DFT results

Within PBEsol, InAl2N3 (I-4m2) (-4.5% biaxial strain in the (001) plane, other dimensions held) is found to have an elastic strain energy of 65.19 meV/atom and an average of the two in-plane principal stresses (tension taken as positive) of -21.17 GPa.
Within LDA, rock-salt BaSe (at 3 GPa) is found to have a hole conductivity effective mass (directional harmonic mean) of 0.412 m₀.
Within PET-OMAD-S (machine-learned potential), YRh2 (Fd-3m) (remark: without LO-TO splitting) is found to have a maximum zone-center phonon frequency (no LO-TO splitting) of 272 cm⁻¹.
Within PBEsol, hexagonal TaB<sub>2</sub> (remark: without LO-TO splitting) is found to have a maximum zone-center phonon frequency (no LO-TO splitting) of 823 cm⁻¹.
6H-SiC (P63mc) (started as P63mc (form 1)) was studied in PET-OMAD-S (machine-learned potential), where its formation energy equals -0.27 eV atom⁻¹. When it is measured, the formation enthalpy is -65.2 kJ/mol (6H, 298 K).
Within PET-OMAD-S (machine-learned potential), CdZnSe2 (R3m) is found to have a cell volume per atom of 25.2 Å³ per atom.
Ge2 La1 Ru2 (I4/mmm) was studied in PW91, where its DOS within ~0.2 eV of E<sub>F</sub> equals 0.473 states/eV per atom.
Within r2SCAN, body-centered cubic V (at 16 GPa) is found to have a cell volume per atom of 12.3 Å³ per atom. In the lab, V (Im-3m) at ambient pressure shows a volume of 13.88 Å³/atom (diffraction).
Within PET-MAD-S 1.6 (machine-learned potential), CSi3 (R3m) is found to have a cell volume per atom of 14.6 Å³ per atom.
hcp Lu was studied in PBEsol, where its c<sub>13</sub> equals 23.20 GPa, its c<sub>33</sub> equals 99.82 GPa, its c<sub>44</sub> equals 34.58 GPa, its orientationally averaged unscreened plasma frequency equals 4.382 eV, its free-carrier plasma energy in the ab plane equals 3.715 eV and its free-carrier plasma energy in the c direction equals 5.477 eV. In the lab, it shows a C13 of 27.8 GPa (hcp, single crystal, 198 K), a C33 of 80.86 GPa (hcp, single crystal, 300 K, adiabatic) and a C44 of 26.79 GPa (single crystal, ultrasonic).
Al2 P1 Sb1 (P3m1) (at 1 GPa) was studied in PBEsol (remark: doubtful), where its κ<sub>l</sub>,avg (300 K) equals 23.18 W/(m K), its κ<sub>ph</sub>(300 K) perpendicular to the c axis equals 27.04 W/(m K), its c-axis κ<sub>lat</sub> at 300 K equals 15.48 W/(m K) and its isotopically pure lattice thermal conductivity κ<sub>pure</sub> at 300 K, averaged over x, y and z equals 23.43 W/(m K).
KNa2Sb (Fm-3m) (at 6 GPa) was studied in LDA, where its cell volume per atom equals 22.3 Å³ per atom.
Pt2Al3 (P-3m1) was studied in PBE, where its DOS within ~0.2 eV of E<sub>F</sub> equals 0.176 states/eV per atom.
Within LDA, MgAgBi (F-43m) is found to have a cell volume per atom of 23.4 Å³ per atom.
Within HSE06@PBE, α-NaFeO2-type KBiS<sub>2</sub> is found to have a calculated bandgap of 2.13 eV. In the lab, it shows a band gap of 1.55 eV (powder, diffuse reflectance).
Within PBEsol, Al3 Ga1 N4 (P3m1) is found to have a cell volume per atom of 10.7 Å³ per atom.
Within PBEsol, C1 Ca1 N2 (R-3m) (at 4 GPa) is found to have a volume strain ε<sub>V</sub> of -5.024 %.
Within PET-OMAD-S (machine-learned potential), hafnon (HfSiO<sub>4</sub>) (at 12 GPa) is found to have a c<sub>44</sub> of 117.0 GPa, a polycrystalline Poisson's ratio ν (Hill average) of 0.319, an aggregate compressional wave velocity V<sub>P</sub> of 7.706 km/s, a S-wave velocity of the polycrystalline material of 3.974 km/s and a Debye temperature derived from elastic moduli of 610.8 K.
Within r2SCAN, Sn3 Y1 (Pm-3m) (on the lattice of YIn3) is found to have a calculated bandgap of 0.00 eV.
L12 ScIn<sub>3</sub> was studied in PET-OMAD-S (machine-learned potential), where its VRH shear modulus G equals 26.52 GPa, its Hill-averaged Young's modulus equals 69.76 GPa, its c<sub>11</sub> equals 95.53 GPa, its c<sub>12</sub> equals 46.62 GPa, its c<sub>44</sub> equals 27.99 GPa and its polycrystalline Poisson's ratio ν (Hill average) equals 0.315.
ZnGeN2 (R-3m) (-1.2% biaxial strain in the (0001) plane) was studied in PBE0@PBE, where its calculated bandgap equals 2.73 eV. Measurements on unstrained ZnGeN2 (Pna21) find a band gap of 3.2 eV.
Within r2SCAN, TaTiWC3 (I4mm) is found to have a density ρ of 11.73 g/cm^3, a mean distance to the closest neighbouring atom of 2.136 Å, a lattice parameter a of 3.102 Å, a unit cell dimension c of 13.21 Å and a mean bond length between the Ti site and its 6 nearest neighbours of 2.195 Å.
T2-MgAl<sub>2</sub>C<sub>2</sub> (+1.6% biaxial strain in the (11-20) plane) was studied in SCAN (remark: doubtful), where its hole conductivity effective mass (directional harmonic mean) equals 0.601 m₀.
rock-salt PbSe (-2% uniaxial strain along [001]) was studied in PBE, where its cell volume per atom equals 29.4 Å³ per atom. Experiment gives unstrained PbSe (Fm-3m) a volume of 28.45 Å³/atom (120 K, diffraction).